DFT results

r²SCAN+D3(BJ)-ATM predicts that hexachlorobenzene (C₆Cl₆) (+1% equibiaxial strain in (100)) has an atomic volume of 19 A^3/atom.
DFT (PBEsol) gives Y₆NiGe₂ (P6̄2m) (+1% equibiaxial strain in (101̄0)) a calculated bandgap of 0.0 eV.
r2SCAN meta-GGA predicts that MgZn₆Se₅Te₂ (R3m) ((0001) in-plane biaxial strain of +1.6%, no out-of-plane cell relaxation) has a direction-averaged hole mass m_h (harmonic mean) of 0.396 m_e, an elastic strain energy of 4.858 meV per atom and a mean in-plane normal stress in the tension-positive convention of 1.997 GPa.
DFT-LDA gives MnWP₂ (P6₃/mmc) an electronic density of states near the Fermi level (within about 0.2 eV) of 0.515 states/eV per atom, a G_Hill of 142.3 GPa, a VRH Young's modulus of 353.8 GPa, a c11 of 348.9 GPa, a c12 of 131.8 GPa and a c13 of 175.8 GPa.
r2SCAN meta-GGA predicts that SiGeO₄ (Cmmm) (remark: without LO-TO splitting) has a maximum zone-center phonon frequency (no LO-TO splitting) of 906 cm-1.
HSE06+D3(BJ) predicts that AuI (Cmcm) has a calculated bandgap of 2.4 eV.
DFT (PBEsol) predicts that HfCr₂In (P4/mmm) (remark: not the ground state) has a frequency of the lowest Γ-point optical mode (negative values denote imaginary frequencies) of 111.7 cm-1.
rev-vdW-DF2 gives InGa₃Te₂Se₂ (Cm) (ε_[010] = -2%, uniaxial) an atomic volume of 29 A^3/atom.
B1WC gives C₁₀H₄Cl₂N₂S (P1̄) a calculated bandgap of 2.5 eV.
HSE06 hybrid DFT gives Na2ZnSnSe4 (I-42m) (at 1 GPa) a unit-cell parameter a of 7.599 Å, a lattice parameter c of 6.546 Å, a density ρ of 4.797 g/cm³, a mean NN distance of 2.690 Å, a shortest bond length from Sn to its first coordination sphere of 2.530 Å and a maximum distance from Sn to its first-shell neighbors of 2.530 Å.
WC predicts that Rb₂VBr₅ (I4mm) has a spin polarization near the Fermi level of 100 % and a largest atomic spin magnetic moment of 1.828 Bohr magnetons.
vdW-DF3-opt2 gives ScPt₂Cu (P4/mmm) an atomic volume of 15 A^3/atom.
r2SCAN meta-GGA gives D019 Fe₃Ga (P6₃/mmc) (↑↑↓) a calculated bandgap of 0.0 eV.
r2SCAN meta-GGA gives BaIn₂SnO₆ (R3̄) an atomic volume of 17 A^3/atom.
DD-r²SCANH gives In2W3O12 (Pbcn) a calculated bandgap of 8.1 eV.
MACE-MPA-0 (machine-learned potential) gives Ti3V2C3N2 (I4/mmm) an atomic volume of 10 A^3/atom.
LAK gives Ba₂SrI₆ (P6̄2m) (ε_[112̄0] = -1.6%, uniaxial) a calculated minimum direct band gap of 3.381 eV.
r²SCAN+rVV10 gives HgCr2O4 (I41/amd) (-3% biaxial strain in the (100) plane) a net magnetization of 0.0 μB/atom.
PBEsol+DMFT predicts that Co2Pt2NiAl (C2/m) (-1.5% uniaxial strain along [001]) has a largest long-lived d-shell local moment in the paramagnetic state of 0.958 Bohr magnetons, a largest instantaneous d-shell magnetic moment of 1.643 Bohr magnetons and an effective mass enhancement of 2.249.
vdW-DF-C09 predicts that Pt₃Ir₂CuAl₆ (Cmmm) (cell parameters taken from Pt₃Ni₂CuAl₆) has an electronic density of states near the Fermi level (within about 0.4 eV) of 0.301 states/eV per atom.
MACE-MPA-0 (machine-learned potential) predicts that MnCu5 (Cmmm) has an atomic volume of 12 A^3/atom.
r2SCAN meta-GGA predicts that VMnFeMg (P4̄3m) (remark: doubtful) has an electronic density of states near the Fermi level (within about 0.4 eV) of 0.622 states/eV per atom, a spin polarization near the Fermi level of -17.97 %, a largest atomic spin magnetic moment of 3.605 Bohr magnetons and a relative energy vs. F4̄3m ordering of -30.38 meV per atom.
DFT-LDA predicts that half-Heusler TiNiPb has a B_0 of 147 GPa.
HSE06 hybrid DFT predicts that Zr₃TiSb₂As₂ (P3m1) (P3m1-ordered, unlike-pair fraction 20%) has a calculated bandgap of 0.0 eV.
PET-OMat-S (machine-learned potential) gives Pd₇Li₃ (C2/m) a frequency of the lowest Γ-point optical mode (negative values denote imaginary frequencies) of 53.08 cm-1.
DFT (PBEsol) gives BaAgBi (P63/mmc) a unit-cell parameter a of 4.921 Å, a lattice parameter c of 9.122 Å, a density ρ of 7.883 g/cm³, a mean NN distance of 3.109 Å, a shortest bond length from Ba to its first coordination sphere of 3.643 Å and a maximum distance from Ba to its first-shell neighbors of 3.643 Å. Experimentally, it has a = 4.942, c = 9.125 Å (293 K, diffraction).
DFT (PBEsol) gives SrCaCuP₂ (Cmc2₁) a ΔH_f of -0.9 eV atom⁻¹.
TM gives PtIrNi₂Al₄ (Amm2) an electronic density of states near the Fermi level (within about 0.2 eV) of 0.367 states/eV per atom.
r²SCAN+rVV10 gives FeAgO₄ (I4̄) (+0.8% equibiaxial strain in (100)) an electronic density of states near the Fermi level (within about 0.2 eV) of 0.359 states/eV per atom, a spin polarization near the Fermi level of 62.91 % and a largest atomic spin magnetic moment of 1.101 Bohr magnetons.
r2SCAN meta-GGA gives Zr₂B₃ (Cmcm) (ε_[001] = +2%, uniaxial) a calculated bandgap of 0.0 eV.
vdW-DF-C09 predicts that LaFeO₃ (Imma) has a net magnetization of 0.0 μB/atom. Experiment gives LaFeO3 (orthorhombic perovskite, Pnma) a saturation moment per atom of 0.0088 μB (single crystal, in a saturating field, weak ferromagnetic moment of canted antiferromagnet, bulk).
PBEsol+DMFT predicts that ZnCuAl₄O₈ (F4̄3m) (under 8 GPa pressure) has a largest long-lived d-shell local moment in the paramagnetic state of 0.943 Bohr magnetons and a largest instantaneous d-shell magnetic moment of 0.974 Bohr magnetons.